DFT results

compound  symmetry  experiment  functional  remark  ω<sub>max</sub>(Γ) [cm⁻¹]
defect chalcopyrite CdGa<sub>2</sub>S<sub>4</sub>  -  highest zone-centre phonon 363 cm⁻¹ (single crystal, room-temperature Raman)  r2SCAN+rVV10  without LO-TO splitting  370
Rb<sub>8</sub>Hf<sub>4</sub>AsF<sub>21</sub>  P3m1  -  r2SCAN  without LO-TO splitting  586
ZnTe  F-43m  highest zone-centre phonon 177 cm⁻¹ (zinc blende, single crystal, 300 K, off-resonance Raman)  r2SCAN+rVV10  without LO-TO splitting  181
GeB<sub>2</sub>O<sub>5</sub>  P3<sub>2</sub>21  -  r2SCAN  without LO-TO splitting  1421
Sr<sub>2</sub>PdTiO<sub>6</sub>  R-3  -  r2SCAN  without LO-TO splitting  823
LuZnF<sub>5</sub>  Cm  -  r2SCAN  without LO-TO splitting  553
Al(N<sub>3</sub>)Cl<sub>2</sub>  P-1  -  r2SCAN+rVV10  without LO-TO splitting  2301
Be<sub>2</sub>SiS<sub>4</sub>  I-42m  -  r2SCAN  without LO-TO splitting  581